Computed values

Crystal & Space group & Case & Method & Remark & Result & experimental value \\
\hline
CuIn$_2$AsSe$_2$ & I$\bar{4}$m2 & - & PBEsol+SOC & without LO-TO splitting & highest phonon wavenumber at q = 0 (without LO–TO splitting) 219 1/cm & - \\
ordered Sc$_{0.8}$In$_{0.2}$N & Immm & - & HSE & - & computed energy gap 1.66 eV & - \\
cesium zinc arsenide (CsZnAs) & C2/m & - & PET-MAD-S 1.6+D3(BJ) (machine-learned potential) & - & minimum optical phonon frequency ω$_{min}$ at the Γ point (imaginary modes negative) 37.65 1/cm & - \\
Ga2AlBSb4 & I-42m & - & GGA-PBEsol & - & formation energy from the elements 0.06 eV per atom & - \\
intermetallic HfNb$_2$Mn$_3$ & P4/mmm & - & GGA-PBEsol & without LO-TO splitting & highest phonon wavenumber at q = 0 (without LO–TO splitting) 299 1/cm & - \\
intermetallic TaNi$_5$ & F$\bar{4}$3m & ε = +2.4% along [111], all other strain components zero & EAM (force field) & - & minimum optical phonon frequency ω$_{min}$ at the Γ point (imaginary modes negative) -33.71 1/cm & - \\
ordered Sn$_{0.875}$Ge$_{0.125}$AsSe & P2 & - & rVV10 & - & volume 29.8 Å³/atom & - \\
BeZn$_3$Se$_3$Te & Pmm2 & - & r²SCAN & - & minimum optical phonon frequency ω$_{min}$ at the Γ point (imaginary modes negative) 53.06 1/cm & - \\
barium iron cobalt phosphide (BaFeCoP$_2$) & I$\bar{4}$m2 & - & GGA-PBEsol & - & c$_{33}$ 137.8 GPa; c$_{44}$ 60.23 GPa; ν$_H$ 0.228; polycrystalline longitudinal sound velocity 5.620 km s⁻¹; aggregate shear-wave velocity V$_S$ 3.337 km s⁻¹; elastic-constant Debye temperature T$_D$ 427.3 K & - \\
CSi$_7$ & Pmm2 & - & rSCAN & - & volume 17.2 Å³/atom & - \\
TaWSSe3 & P3m1 & - & HSE06+D3(BJ) & - & computed energy gap 0.00 eV & - \\
ordered Hf$_{0.5}$Zr$_{0.5}$Mn$_2$ & F$\bar{4}$3m & - & r²SCAN & - & D(E) averaged from about 0.2 eV below to about 0.2 eV above E$_F$ 0.918 states/eV per atom; spin polarisation of the electronic states near the Fermi level 57.39 %; maximum spin magnetic moment on a single atom 1.696 μ_B & - \\
Al$_2$Ga$_4$As$_3$Sb$_3$ & P3m1 & - & GGA-PBEsol & - & volume 25.6 Å³/atom & - \\
intermetallic MoPt$_4$ & I4/m & - & GGA-PBEsol & - & D(E) averaged from about 0.4 eV below to about 0.4 eV above E$_F$ 0.892 states/eV per atom & - \\
calcium lanthanum selenide (CaLaSe$_2$) & P4/mmm & - & SG4 & - & D(E) averaged from about 0.2 eV below to about 0.2 eV above E$_F$ 0.322 states/eV per atom; average electron speed at the Fermi level 7.299 10⁵ m/s & - \\
L10 NiFe & P4/mmm & -1.5% uniaxial strain along [100] & r²SCAN & - & net magnetic moment μ 1.75 μB per atom & unstrained Fe0.5Ni0.5 (alloy, Fm-3m): saturation moment per atom = 1.65 μB (magnetisation) \\
Ti4AuSiC2 & P-6m2 & - & r²SCAN & - & 300 K lattice-scattering resistivity in the basal plane 36.26 micro-ohm cm; c-axis resistivity due to electron-phonon scattering at 300 K 70.56 micro-ohm cm; λ$_e$-ph 0.887; electron mean free path at 300 K 5.521 nm & - \\
CaZnPN & P4/nmm & - & revTPSS & - & formation energy from the elements -0.57 eV per atom & - \\
intermetallic Ta$_3$Pd$_2$ & I4/mmm & (001)-plane biaxial strain: -1% & HSE & - & minimum optical phonon frequency ω$_{min}$ at the Γ point (imaginary modes negative) 104.2 1/cm & - \\
NaHSeO$_4$ & I$\bar{4}$ & - & SevenNet-l3i5 (machine-learned potential) & - & minimum optical phonon frequency ω$_{min}$ at the Γ point (imaginary modes negative) -1226 1/cm & - \\
niobium vanadium sulfide (Nb$_3$VS$_{10}$) & Pm & - & rVV10 & - & crystal density 3.345 g/cm^3; mean NN distance 2.266 Å; cell length a 7.912 Å; b 4.689 Å; c-axis lattice parameter 8.703 Å; interaxial angle β in the conventional cell 91.35 degrees & - \\
intermetallic Co$_2$PdSn$_4$ & R$\bar{3}$m & (0001)-plane biaxial strain: +2.25%, cell clamped out of plane & GGA-PBEsol & - & D(E) averaged from about 0.2 eV below to about 0.2 eV above E$_F$ 0.662 states/eV per atom; energy difference ΔE with respect to the unstrained lattice 14.88 meV per atom; avg. in-plane stress (+ = tension) 5.352 GPa & - \\
ordered Cs$_{0.5}$Rb$_{0.5}$CaSb & P4mm & - & BLYP & - & bulk modulus K 15 GPa & - \\
thortveitite (Sc2Si2O7) & C2/m & - & DD-RSH-CAM & - & computed energy gap 8.66 eV & - \\